MACE-MPA-0 (machine-learned potential) run on rhombohedral Ni₃C, +2.4% (0001) biaxial strain finished: volume = 10.0 Å³ per atom
DFT-PBEsol run on tetragonal RbCsZnO₂ [I4mm] finished: lowest optical phonon at the zone centre (negative if imaginary) = 52.19 cm⁻¹
DFT-PBEsol run on monoclinic InGaBAlP₄ [Pm], -3.6% strain along the [001] axis, no transverse cell relaxation finished: energy relative to the unstrained cell = 14.74 meV/atom, uniaxial stress, positive in tension = -7.015 GPa
TASK run on rhombohedral RbYTe₂ [R3m], cell parameters taken from CsYTe₂ finished: calculated band gap = 2.60 eV
HSE06+D3(BJ) run on P [P2/m], +1% uniaxial strain along [010], other dimensions held (remark: without LO-TO splitting) finished: highest zone-center phonon frequency = 492 cm⁻¹ [experiment: unstrained P (orthorhombic A17 black phosphorus, Cmce): highest zone-centre phonon 467 cm⁻¹ (Raman)]
r2SCAN+D4 run on orthorhombic BiPO₄ [Cmcm], at 8 GPa finished: lowest optical phonon at the zone centre (negative if imaginary) = -30.12 cm⁻¹, mean electronic relative permittivity = 4.042, long-wavelength refractive index (mean over directions) = 2.010
EV93 run on rhombohedral Zn₃Al₂S₅Se [R3], -1% (0001) biaxial strain finished: mean electronic relative permittivity = 5.053, long-wavelength refractive index (mean over directions) = 2.248, birefringence (extraordinary less ordinary index) = 0.025
r2SCAN-L run on trigonal ordered Rb₀.₅K₁.₅NaP [P3m1], cell parameters taken from RbK₃Na₂As₂ finished: calculated band gap = 0.45 eV
r2SCAN+D3(BJ) run on monoclinic LiVF₆ [C2/m], -2.4% uniaxial deformation along [001] finished: static dielectric constant = 7.3
PET-OMat-S (machine-learned potential) run on monoclinic HfZr₂Ti₃Al₆ [C2/m] finished: volume = 17.7 Å³ per atom
WC run on tetragonal KNaOsO₄ [I4̄] finished: lowest optical phonon at the zone centre (negative if imaginary) = 105.7 cm⁻¹
AM05 run on Y2RhSi2 [P4/mbm] finished: formation energy = -0.98 eV per atom